Calculations on ZnRh2O4 [Fd-3m] with DFT-PBEsol yield a lowest optical phonon frequency at Γ (imaginary shown as negative) of 164.3 cm⁻¹, an average κL at 300 K of 43.74 W/m-K and an average lattice thermal conductivity of the isotopically pure crystal at 300 K of 45.62 W/m-K.
Calculations on rhombohedral Zr₂CP [R-3m] with DFT (LDA) yield a D(E) averaged from about 0.2 eV below to about 0.2 eV above EF of 0.342 states/eV per atom and an avg. Fermi velocity vF of 6.229 10⁵ m/s.
With DFT-HSE06, we obtain for trigonal InB₃P₂Sb₂ [P3m1] a calculated E_gap of 0.00 eV.
With DFT-PBEsol, we obtain for hexagonal ordered BaGe₁.₅Si₀.₅ [P-6m2] a V/N of 26.6 Å³ per atom.
Calculations on hexagonal LaAgO₂ [P6₃/mmc] with DFT-HSE06 yield a calculated E_gap of 2.63 eV.
With BLYP, we obtain for cubic InCuNiHf [F-43m] a V/N of 16.4 Å³ per atom.
With HISS, we obtain for SnB2TiSe6 [R-3] a V/N of 23.2 Å³ per atom.
Calculations on Zn2GaAl [C2/m] (at 4 GPa) with DFT-PBEsol yield a lowest optical phonon frequency at Γ (imaginary shown as negative) of 75.94 cm⁻¹.
Calculations on vacancy-ordered double perovskite cesium hexabromotellurate(IV) with PET-MAD-S 1.6 (machine-learned potential) yield a V/N of 37.5 Å³ per atom. When it is measured, the volume is 35.85 Å³/atom (diffraction).
Calculations on rhombohedral TiZr₂Te₆ [R-3] with DFT-HSE06 (remark: doubtful: it includes the strain energy of another functional's geometry) yield a ΔHf of -0.98 eV atom⁻¹.
With DFT-PBEsol, we obtain for cubic AlAg₃ [Pm-3m] a resistivity ρ at 300 K of 5.9 micro-ohm cm. In experiments on AlAg3 (P4332), the resistivity is 36.4 μΩ cm (298 K, printed as conductivity).
Calculations on tetragonal CaSr₂ [I4/mmm] with DFT-PBEsol yield a calculated E_gap of 0.00 eV.
Calculations on rhombohedral SrBaNF [R3m] with DFT-HSE06 yield a lattice parameter along the a axis of 3.800 angstrom, a c-axis lattice parameter of 20.06 angstrom, a density of 5.124 g/cm^3 and a mean distance to the closest neighbouring atom of 2.644 angstrom.
With r2SCAN-L, we obtain for orthorhombic Mg₂Cd₂SSe₃ [Amm2] a V/N of 26.6 Å³ per atom.
Calculations on orthorhombic PbHgAg₂S₂Te₂ [Fmm2] with rVV10 yield a ΔHf of -0.09 eV atom⁻¹.
With GW (G₀W₀@r2SCAN), we obtain for monoclinic BaAsH [P2₁/m] a calculated smallest valence-to-conduction band gap at the same k-point of 1.670 eV.